Computed values

With HSE06+D3, we obtain for Te$_2$O$_2$SeS (Pm, monoclinic) ((001) in-plane biaxial strain of -1%) a volume of 20.2 Å^3/atom.

With TPSS, we obtain for Hf$_2$GeSiO$_8$ (P2/m, monoclinic) (using the Hf$_2$SnSiO$_8$ cell parameters) a hole effective mass (harmonic mean over directions) of 1.770 m₀.

Calculations on In$_5$GaSb$_5$As (P3m1, trigonal) with rSCAN yield a computed band gap of 0.00 eV.

With MACE-MPA-0 (machine-learned potential), we obtain for Na$_2$ScInCl$_6$ (sodium scandium indium chloride) (R3, rhombohedral) (+2.25% axial strain in the [1$\bar{1}$00] direction) a ΔE vs. the undeformed cell of 0.639 meV per atom and a uniaxial stress σ (positive in tension) of 0.318 GPa.

Calculations on intermetallic Ru$_2$RhAl$_4$ (R$\bar{3}$m, rhombohedral) with r2SCAN meta-GGA yield an elastic stiffness constant C$_{33}$ of 296.0 GPa, an elastic stiffness constant C$_{44}$ of 47.99 GPa, a Hill-averaged Poisson ratio of 0.324, a longitudinal acoustic velocity (polycrystalline average) of 6.298 km s⁻¹, a polycrystalline transverse sound velocity of 3.212 km s⁻¹ and a Debye temperature (elastic) of 437.9 K.

Calculations on Sn2Cd2SeTe3 (R-3m) with r2SCAN meta-GGA yield an electronic density of states near the Fermi level (within about 0.2 eV) of 0.121 states/eV per atom.

With r²SCAN+rVV10, we obtain for MnFeCo4Ga2 (R3m) (R3m order with 50% unlike pairs) a magnetization M of 1.25 μB per atom.

With DFT (PBEsol), we obtain for langasite-type Ca$_3$Ga$_3$Si$_2$TaO$_{14}$ a volume of 12.3 Å^3/atom. As measured, it has a volume of 12.35 Å³/atom (diffraction).

With HSE06 hybrid DFT, we obtain for KHBr2 (I4/mcm) a formation energy from the elements of -1.13 eV/atom.

With PBEsol+DMFT, we obtain for BaPdF$_5$ (barium palladium fluoride) (Immm, orthorhombic) a largest screened d-shell local moment in the paramagnetic phase of 0.875 Bohr magnetons and a largest equal-time local magnetic moment of any d shell of 1.158 Bohr magnetons.

With DFT (PBEsol), we obtain for CsNaZn$_2$P$_2$ (cesium sodium zinc phosphide) (P4mm, tetragonal) a formation energy from the elements of -0.39 eV/atom.

Calculations on InAl$_3$P$_3$As (P3m1, trigonal) with r2SCAN meta-GGA yield a formation energy from the elements of -0.60 eV/atom.